r²SCAN gives orthorhombic CoPa<sub>2</sub>B<sub>10</sub> in Pbam, orthorhombic a maximum phonon frequency ω<sub>max</sub> at the Gamma point (no NAC) of 1265 1/cm, a lowest optic-mode frequency ω<sub>opt</sub>,min of 80 1/cm and a root-mean-square vibrational frequency of 628 1/cm. r2SCAN+rVV10 gives SeO2 in P42/mbc a maximum phonon frequency ω<sub>max</sub> at the Gamma point (no NAC) of 937 1/cm, a dominant Raman peak position (700–1400 cm⁻¹ window) of 874 1/cm, a Raman scattering efficiency of the strongest peak in the 700–1400 cm⁻¹ range of 885.9 10⁻⁹ per cm and steradian, a Raman area ratio A<sub>peak</sub>/A<sub>total</sub> (strongest peak within 700–1400 cm⁻¹ over full spectrum) of 28 % and a total Raman scattering efficiency in the 700–1400 cm⁻¹ range (excluding LO modes) of 998.0 10⁻⁹ per cm and steradian. r2SCAN+rVV10 gives BiAl₂InSb₂ in P3m1 a maximum phonon frequency ω<sub>max</sub> at the Gamma point (no NAC) of 320 1/cm, a position of the strongest IR band of 294 1/cm, a ratio of strongest-line to total infrared intensity (I<sub>max</sub>/I<sub>tot</sub>) of 41 %, an integrated intensity of the strongest infrared band of 449 km/mol per formula unit and a total IR intensity per unit volume of 5.75 km/mol per Å³. r2SCAN+U gives 2H delafossite copper indium oxide a maximum phonon frequency ω<sub>max</sub> at the Gamma point (no NAC) of 721 1/cm, a ratio of strongest-line to total infrared intensity (I<sub>max</sub>/I<sub>tot</sub>) of 62 %, an integrated intensity of the strongest infrared band of 1086 km/mol per formula unit, a total IR intensity per unit volume of 31.99 km/mol per Å³ and a position of the strongest IR band of 377 1/cm. In the lab, CuInO2 (3-layer polytype, R-3m) shows a highest zone-centre phonon of 678 cm⁻¹ (powder, Raman). r²SCAN predicts that monoclinic aluminum niobate in C2/m, monoclinic has a maximum phonon frequency ω<sub>max</sub> at the Gamma point (no NAC) of 935 1/cm, a Raman scattering efficiency of the strongest peak in the 120–400 cm⁻¹ range of 61.6 10⁻⁹ per cm and steradian, a Raman area ratio A<sub>peak</sub>/A<sub>total</sub> (strongest peak within 120–400 cm⁻¹ over full spectrum) of 6 % and a total Raman scattering efficiency in the 120–400 cm⁻¹ range (excluding LO modes) of 246.5 10⁻⁹ per cm and steradian. r²SCAN predicts that rhombohedral SiO<sub>2</sub> (silica) in R-3c, rhombohedral has a maximum phonon frequency ω<sub>max</sub> at the Gamma point (no NAC) of 1214 1/cm, a fraction of the full-spectrum IR intensity in the strongest line between 770 and 1250 cm⁻¹ of 48 %, a band strength A of the most intense infrared absorption within 770–1250 cm⁻¹ of 1272 km/mol per formula unit, a volume-normalised total infrared band strength in the range 770–1250 cm⁻¹ of 56.51 km/mol per Å³ and a frequency of the most intense IR-active phonon from 770 to 1250 cm⁻¹ of 1075 1/cm. When SiO2 (P42/mnm) is measured, the highest zone-centre phonon is 966.2 cm⁻¹ (Raman). r2SCAN+rVV10 predicts that trigonal Y<sub>5</sub>BaP<sub>4</sub> in P-3m1, trigonal has a maximum phonon frequency ω<sub>max</sub> at the Gamma point (no NAC) of 318 1/cm, a lowest optic-mode frequency ω<sub>opt</sub>,min of 26 1/cm and a frequency of Ba vibrating in phase with its periodic images of 39 1/cm. r²SCAN predicts that rocksalt silver chloride has a maximum phonon frequency ω<sub>max</sub> at the Gamma point (no NAC) of 115 1/cm, a ratio of strongest-line to total infrared intensity (I<sub>max</sub>/I<sub>tot</sub>) of 100 %, an integrated intensity of the strongest infrared band of 217 km/mol per formula unit, a total IR intensity per unit volume of 5.09 km/mol per Å³ and a position of the strongest IR band of 115 1/cm. When it is measured, the highest zone-centre phonon is 119 cm⁻¹ (25 K, far-infrared reflection).